DFT results

- WNi6Zn (#65): r²SCAN B_0 228 GPa
- GaSiTe (#166): r2SCAN+D4 mean atomic volume 27 Å³/atom
- Ba2AgO2Cl2 (#139): r2SCAN+rVV10 net magnetic moment μ 0.0 μB per atom
- Y2PdIn (Fm-3m), (110) surface, slab: large: r²SCAN E_ad of O using r²SCAN -2.604 eV
- pyrite-type RuS2(201) surface (#205): r2SCAN+rVV10 surface energy γ 1.9 J/m2
- Ni8Zn (I4/mmm): r²SCAN D_calc 9.22 g/cm3, signed distance to the hull of all other phases (positive above) 22 meV atom⁻¹, E_coh per atom 4.33 eV/atom, total density of states (TDOS) at E_F 1.10 per eV per atom
- UCo2Ge2 (#12): r²SCAN net magnetic moment μ 0.0 μB per atom
- K4MgBr6 (R-3c): HSE theoretical energy gap 5.3 eV
- ZrAuZn4 (#119): r²SCAN formation enthalpy -0.2 eV/atom
- TiFeCo4Si2 (#123): r²SCAN mean atomic volume 11 Å³/atom
- Nb4GaB(010) surface (#63), slab: large: r²SCAN E_ad of H using r²SCAN -0.81 eV, ΔE_ads(OH) at the r²SCAN level -1.969 eV, r2SCAN adsorption energy of H relative to that of OH 1.16 eV
- LuNiO3 (Pnma): r2SCAN+rVV10 maximum atomic magnetic moment μ_max 1.32 μB, saturation magnetization 0.23 T, energy gain of the FM state over the most stable alternative spin configuration 12 meV per magnetic atom [expt.: ordered moment = 1.4 μB (for Ni, the larger of two Ni sites' moments, at 2 K, by neutron diffraction, on a powder)]